formula, space group, system, method, volume [Å3/atom], expt.
face-centered cubic Rh, -, -, GGA-PBE, 14.2, volume = 13.75 Å³/atom (diffraction)
wurtzite BP, "P6₃mc, no. 186", -, GGA-PBE, 11.7, BP (F-43m): volume = 11.77 Å³/atom (diffraction)
TiMoN, "I4₁md, no. 109", -, GGA-PBEsol, 11.8, -
zinc-blende GaSb, -, -, GGA-PBEsol, 28.5, -
cubic antiperovskite Ca₃NSb, -, -0.8% uniaxial strain along [001], DFT-LDA, 21.3, unstrained Ca3NSb (Pm-3m): volume = 22.87 Å³/atom (diffraction)
Ti, "P6/mmm, no. 191", -1% uniaxial strain along [1-100], r2SCAN meta-GGA, 16.9, unstrained Ti (P63/mmc): volume = 17.66 Å³/atom (diffraction)
zinc-blende AlAs, -, +4.5% uniaxial strain along [001], DFT-LDA, 22.7, unstrained AlAs (F-43m): volume = 22.67 Å³/atom (diffraction)
zinc-blende ZnSe, F-43m, +0.8% biaxial strain in the (001) plane, GGA-PBE, 23.7, unstrained ZnSe (F-43m): volume = 22.76 Å³/atom (diffraction)
BN, "P6₃/mmc, no. 194", -, GGA-PBE, 5.4, BN (F-43m): volume = 5.91 Å³/atom (diffraction)
BeZnSeTe, "R3m, no. 160", +2% uniaxial strain along [0001], MACE-MPA-0 (machine-learned potential), 23.5, -
zinc-blende InP, -, +1.2% uniaxial strain along [111], GGA-PBEsol, 25.6, unstrained InP (F-43m): volume = 25.41 Å³/atom (diffraction)
face-centered cubic Pd, -, -1% biaxial strain in the (001) plane, PET-OMat-S (machine-learned potential), 15.3, unstrained Pd (Fm-3m): volume = 14.71 Å³/atom (diffraction)